| Formula | Symmetry | Case | Theory | Remark | Result | lab value |
|---|---|---|---|---|---|---|
| LiRuCuSi | P4_2/mmc | - | r²SCAN | - | ω_max(Γ) without LO-TO splitting 553 cm⁻¹; lowest optical phonon frequency 148 cm⁻¹; RMS phonon frequency 316 cm⁻¹ | - |
| LiMg2O2 | R-3m | - | r2SCAN+rVV10 | - | width of the transparency window above the lowest plasmon 0.21 eV; photon-energy span of the hyperbolic band 0.48 eV; chroma √(a*² + b*²) 20; L* 71; a* -1; b* 20 | - |
| Ti2SiC MAX phase | - | wavelength: 532, thickness: 10 | GGA-PBEsol | - | plasma energy (minimum over polarisation directions) 4.33 eV; reflectivity R(λ = 532 nm) 48 %; localised surface plasmon Q factor (−ε_1/ε_2) for 532 nm light 0.00; L* 75; a* 0.00; b* 1 | - |
| CsHBr2 | P4/mmm | - | r²SCAN | - | calculated minimum direct band gap 4.86 eV | - |
| TiGeTe4 | Cmc21 | - | HSE06 | - | calculated minimum direct band gap 0.86 eV; calculated band gap with SOC 0.62 eV | - |
| enargite-type Cu3PS4 | - | - | r²SCAN | - | atomic volume 17 Å³ per atom | volume 17.52 Å³/atom (diffraction) |
| NaZn2ScS4 | P-3m1 | - | r²SCAN | - | atomic volume 20 Å³ per atom | - |
| CsCu2I3 | Cmcm | - | r2SCAN+rVV10 | - | atomic volume 34 Å³ per atom | volume 34.94 Å³/atom (diffraction) |
| BaPoO3 | R3c | - | HSE06 | - | E_f -1.8 eV per atom | - |
| RbKO | P-62m | - | r2SCAN+rVV10 | - | net magnetization 0.0 μB per atom | - |
| 6R-TaS2 | - | - | optB86b-vdW | - | atomic volume 19 Å³ per atom | TaS2 (Fmm2): volume 35.06 Å³/atom (diffraction) |
| HgPt4S5 | C2/c | - | r2SCAN+rVV10 | - | atomic volume 19 Å³ per atom | - |
| NbTeSe | P3m1 | - | r²SCAN | - | v_F (rms) 4.43 10⁵ m/s; r2SCAN Drude plasma frequency averaged in the layer plane 4.38 eV | - |
| Na5(HPO4)(PO4) | Pmn2_1 | - | r²SCAN | - | density ρ 2.40 g/cc; energy relative to competing phases 43 meV atom⁻¹; cohesive energy (E_coh) 4.56 eV per atom | - |
| MgPtSn | F-43m | - | r2SCAN+rVV10 | - | density ρ 9.09 g/cc; energy relative to competing phases -32 meV atom⁻¹; cohesive energy (E_coh) 4.51 eV per atom; density of states at the Fermi level 0.41 per eV per atom | - |
| CsKWO4 | Cmcm | - | r²SCAN | - | density ρ 4.28 g/cc; cohesive energy (E_coh) 5.31 eV per atom | - |
| NaAlTe2 | I4/mcm | - | GGA-PBE | - | density ρ 4.27 g/cc; energy relative to competing phases 11 meV atom⁻¹; cohesive energy (E_coh) 3.01 eV per atom | - |
| SrSiP2 | I-42d | - | r2SCAN+rVV10 | - | atomic volume 23 Å³ per atom | - |
| LiCaAl | Imma | - | r2SCAN, for the best-conducting or the mean polarisation | - | energy of the lowest-lying plasmon mode for the most conducting or the mean polarization 11.01 eV | - |
| CsLuO2 | C2/c | - | r²SCAN | - | atomic volume 25 Å³ per atom | - |
| LiSb5S8 | P-1 | - | r2SCAN+rVV10 | - | atomic volume 24 Å³ per atom | - |
| Li3Sc(BO3)2 | C2 | - | GGA-PBEsol | - | density ρ 2.69 g/cc | - |
| BaGa2GeS6 | P1 | - | r2SCAN+rVV10 | - | min ω_opt(Γ) 59 cm⁻¹; highest Γ-point phonon frequency including LO–TO splitting 422 cm⁻¹; mean infrared-active phonon frequency 79 cm⁻¹ | - |
| Ag2ZnSnS4 | Pna2_1 | - | r2SCAN+rVV10 | - | atomic volume 23 Å³ per atom | - |
| scheelite-type ErVO4 | - | - | HSE06 | 4f levels left out | calculated band-gap energy 4.3 eV | - |
| monoclinic WO2 | - | - | r2SCAN+U | - | density ρ 10.46 g/cc | density 10.8 g/cm³ (monoclinic, 298 K) |
| HgGeSe3 | C2221 | - | HSE06 | - | calculated minimum direct band gap 1.68 eV | - |
| TaS | P-6m2 | - | GGA-PBEsol | - | atomic volume 15 Å³ per atom | - |
| MgPt4In4 | R-3m | - | r²SCAN | - | atomic volume 19 Å³ per atom | - |
| LuPdAs | P6_3/mmc | - | a learned potential, Reuss's bound at 300 K, on a structure that the potential relaxed and DFT didn't | - | MLIP-predicted bulk modulus (Reuss average) at 300 K 110.8 GPa | - |
| CsN3 | C2/m | - | HSE06 | - | calculated band-gap energy 5.5 eV | - |
| GaRhO3 | R3c | - | r²SCAN | - | Fröhlich α_e 1.06; Fröhlich polaron binding energy for electrons 61.6 meV; hole Fröhlich coupling constant α 1.27; binding energy of the large hole polaron 74.9 meV; average LO phonon energy 58 meV; high-frequency dielectric constant ε_∞ used in the polaron model 7.60 | - |